Within r2SCAN, Ge2 Ru1 (space group Cmce) is found to have a volume of 16.2 A^3/atom.
Within PBE, O6 Pt1 Se1 Sr2 (space group I4/m) is found to have a volume of 13.0 A^3/atom.
Within r2SCAN, Cd7 Pb1 (space group P4/mmm) is found to have a volume of 23.2 A^3/atom.
Ga3 In9 S5 Se6 Te1 (space group P31m) was studied in PET-OMAD-S+D3(BJ) (machine-learned potential), where its volume equals 25.7 A^3/atom.
F12 Mn1 Sb2 (space group P1̄) was studied in LDA, where its volume equals 12.7 A^3/atom. Measurements on it find a volume of 14.37 Å³/atom (diffraction).
Within r2SCAN, tetragonal perovskite SrHfO₃ is found to have a volume of 13.6 A^3/atom.
Within PBEsol, K2 S3 (space group Cmc2₁) is found to have a volume of 25.9 A^3/atom. As measured, it has a volume of 27.08 Å³/atom (diffraction).
Ba2 O6 Ti1 Zr1 (space group Fm3̄m) (+1% equibiaxial strain in (001)) was studied in PBEsol, where its volume equals 13.7 A^3/atom.
Within SevenNet-0+D3(BJ) (machine-learned potential), Ag1 Cl3 Li2 (space group C2/m) is found to have a volume of 17.9 A^3/atom.
Within LDA, Cd5S4Se (space group R3m) is found to have a volume of 24.9 A^3/atom.
C5 Si4 Ti1 (space group R3m) was studied in PET-OMat-S (machine-learned potential), where its volume equals 11.1 A^3/atom.
Within PET-OMAD-S+D3(BJ) (machine-learned potential), AlB3N4 (space group Pmm2) (at 2 GPa) is found to have a volume of 9.1 A^3/atom.
C1 Hf1 Si1 W1 (space group R3m) was studied in PBEsol, where its volume equals 14.0 A^3/atom.
In4 O8 Si1 (space group C2/m) (under an applied pressure of 4.5 GPa) was studied in PBEsol, where its volume equals 12.2 A^3/atom.
ordered Si₀.₅Ge₀.₂₅Sn₀.₂₅ (space group P4̄m2) (-0.5% equibiaxial strain in (110)) was studied in PET-MAD-S 1.6 (machine-learned potential), where its volume equals 24.2 A^3/atom.
CdPbAsCl (space group P3m1) (at 3 GPa) was studied in rev-vdW-DF2, where its volume equals 25.0 A^3/atom.
SrAl2HfO6 (space group Imm2) was studied in PBE, where its volume equals 10.6 A^3/atom.
Pd1 Si2 Zr1 (space group Pmn2₁) (ε_[001] = +1%, uniaxial) was studied in PBEsol, where its volume equals 15.5 A^3/atom.
Within r2SCAN, Al8 N5 P3 (space group P3m1) is found to have a volume of 13.6 A^3/atom.
Within SevenNet-l3i5 (machine-learned potential), In1 N6 Sc5 (space group Cmmm) is found to have a volume of 11.8 A^3/atom.
Within PBEsol, ordered Ga₀.₅Al₀.₅N (space group P3m1) is found to have a volume of 10.9 A^3/atom.
H4 Sc1 Zr1 (space group R3̄m) was studied in PBE, where its volume equals 9.1 A^3/atom.
ordered Ta₀.₅Nb₀.₅Ge₂ (space group F222) was studied in PET-MAD-S 1.6 (machine-learned potential), where its volume equals 16.1 A^3/atom.
HfZrO4 (space group I41/a) (+0.5% uniaxial strain along [001]) was studied in SevenNet-l3i5 (machine-learned potential), where its volume equals 11.6 A^3/atom.